Calculated properties

crystal	space group	system	theory	remark	result	experiment
monoclinic WTiTe4	Cm, monoclinic	-	LDA	-	electronic density of states near the Fermi level (within about 0.2 eV) 0.662 states/eV per atom	-
tetragonal NbW3	P4/mmm, tetragonal	applied [100]–[001] shear of +4.5%	PBE	-	electronic density of states near the Fermi level (within about 0.2 eV) 0.390 states/eV per atom; mean Fermi velocity ⟨v_F⟩ 7.902 10⁵ m/s	-
tetragonal LuIn2Ga	P4/mmm, tetragonal	-	PBE	-	electronic density of states near the Fermi level (within about 0.2 eV) 0.409 states/eV per atom; mean Fermi velocity ⟨v_F⟩ 7.434 10⁵ m/s	-
rhombohedral Hf5CN4	R-3m, rhombohedral	-	rSCAN	-	electronic density of states near the Fermi level (within about 0.2 eV) 0.262 states/eV per atom	-
Ni3PdGeSi3	Pm	on the lattice of Pt3PdGeSi3	LDA	-	electronic density of states near the Fermi level (within about 0.2 eV) 0.324 states/eV per atom	-
L12 Ni3Fe	Pm-3m	-	WC	-	electronic density of states near the Fermi level (within about 0.2 eV) 0.704 states/eV per atom; mean Fermi velocity ⟨v_F⟩ 3.124 10⁵ m/s; spin polarization P close to the Fermi level -56.76 %; largest local magnetic moment (spin contribution) 2.901 Bohr magnetons	ordered moment 2.99 μB (Cu3Au type, for Fe, ordered state)
orthorhombic W2Rh3Co3	Amm2, orthorhombic	-	LDA	-	electronic density of states near the Fermi level (within about 0.2 eV) 0.881 states/eV per atom; largest local magnetic moment (spin contribution) 0.009 Bohr magnetons	-
SnS2	Fm-3m	-	r2SCAN	-	electronic density of states near the Fermi level (within about 0.2 eV) 0.822 states/eV per atom	-
TaWTe4	-	atomically thin sheet	LDA	-	electronic density of states near the Fermi level (within about 0.2 eV) 0.671 states/eV per atom	-
trigonal NbTiN2	P3m1, trigonal	-	PBE	-	electronic density of states near the Fermi level (within about 0.2 eV) 0.714 states/eV per atom; mean Fermi velocity ⟨v_F⟩ 2.785 10⁵ m/s	-
cubic LiAuGa2	Fm-3m, cubic	-	PBEsol	-	electronic density of states near the Fermi level (within about 0.2 eV) 0.269 states/eV per atom; mean Fermi velocity ⟨v_F⟩ 10.50 10⁵ m/s; shear modulus (VRH average) 15.71 GPa; isotropic Young's modulus in the Voigt–Reuss–Hill (VRH) scheme 44.29 GPa; single-crystal elastic constant C11 85.50 GPa; single-crystal elastic constant C12 79.55 GPa	-
TaNb2C3	Immm	-3.6% biaxial strain in the (100) plane, other dimensions held	PBE	-	electronic density of states near the Fermi level (within about 0.2 eV) 0.316 states/eV per atom; strain energy 75.33 meV atom⁻¹; mean in-plane stress σ_∥ (positive = tensile) -32.24 GPa	-
Pt3Cu	Cmmm	on the lattice of Pt3Pd	revPBE	-	electronic density of states near the Fermi level (within about 0.2 eV) 0.887 states/eV per atom	-
rhombohedral NiAl3	R-3m, rhombohedral	+0.75% isotropic strain within the (0001) plane	PBEsol	-	electronic density of states near the Fermi level (within about 0.2 eV) 0.317 states/eV per atom; strain energy 0.870 meV atom⁻¹; mean in-plane stress σ_∥ (positive = tensile) 1.232 GPa	-
TiPtZn2	Fm-3m	-	PBEsol	doubtful	electronic density of states near the Fermi level (within about 0.2 eV) 0.618 states/eV per atom	-
beta-MoGe2	I4/mmm	-	PBE+SOC	-	electronic density of states near the Fermi level (within about 0.2 eV) 0.253 states/eV per atom; mean Fermi velocity ⟨v_F⟩ 3.857 10⁵ m/s	-
tetragonal LiAu2Sb2	I4/mmm, tetragonal	pressure: 1 GPa	r2SCAN	-	electronic density of states near the Fermi level (within about 0.2 eV) 0.228 states/eV per atom	-
cubic InCd3	Pm-3m, cubic	-	PBE	-	electronic density of states near the Fermi level (within about 0.2 eV) 0.381 states/eV per atom; mean Fermi velocity ⟨v_F⟩ 13.60 10⁵ m/s; shear modulus (VRH average) 4.64 GPa; isotropic Young's modulus in the Voigt–Reuss–Hill (VRH) scheme 13.41 GPa; single-crystal elastic constant C11 57.22 GPa; single-crystal elastic constant C12 30.84 GPa	-
hexagonal Ni4GeSn	P-6m2, hexagonal	-	PBEsol	-	electronic density of states near the Fermi level (within about 0.2 eV) 0.612 states/eV per atom	-
orthorhombic RbLaCuO3	Imm2, orthorhombic	pressure: 2 GPa	LDA	-	electronic density of states near the Fermi level (within about 0.2 eV) 0.152 states/eV per atom	-
hexagonal Ga2SbF	P-6m2, hexagonal	-	rev-vdW-DF2	-	electronic density of states near the Fermi level (within about 0.2 eV) 0.205 states/eV per atom	-
NiPS3	C2/m	+3% uniaxial strain along [100]	vdW-DF-cx	not the ground state	electronic density of states near the Fermi level (within about 0.2 eV) 0.623 states/eV per atom; spin polarization P close to the Fermi level 4.71 %; largest local magnetic moment (spin contribution) 0.849 Bohr magnetons	unstrained NiPS3 (monoclinic layered honeycomb, C2/m): ordered moment 1.05 μB (for Ni, quoted from earlier experiment)
cubic MgAgZn2	Fm-3m, cubic	-	PBEsol	-	electronic density of states near the Fermi level (within about 0.2 eV) 0.241 states/eV per atom; mean Fermi velocity ⟨v_F⟩ 12.68 10⁵ m/s	-
Ga	Cmce	+2.4% biaxial strain in the (100) plane	PBE	-	electronic density of states near the Fermi level (within about 0.2 eV) 0.231 states/eV per atom; strain energy 4.507 meV atom⁻¹; mean in-plane stress σ_∥ (positive = tensile) 1.464 GPa	-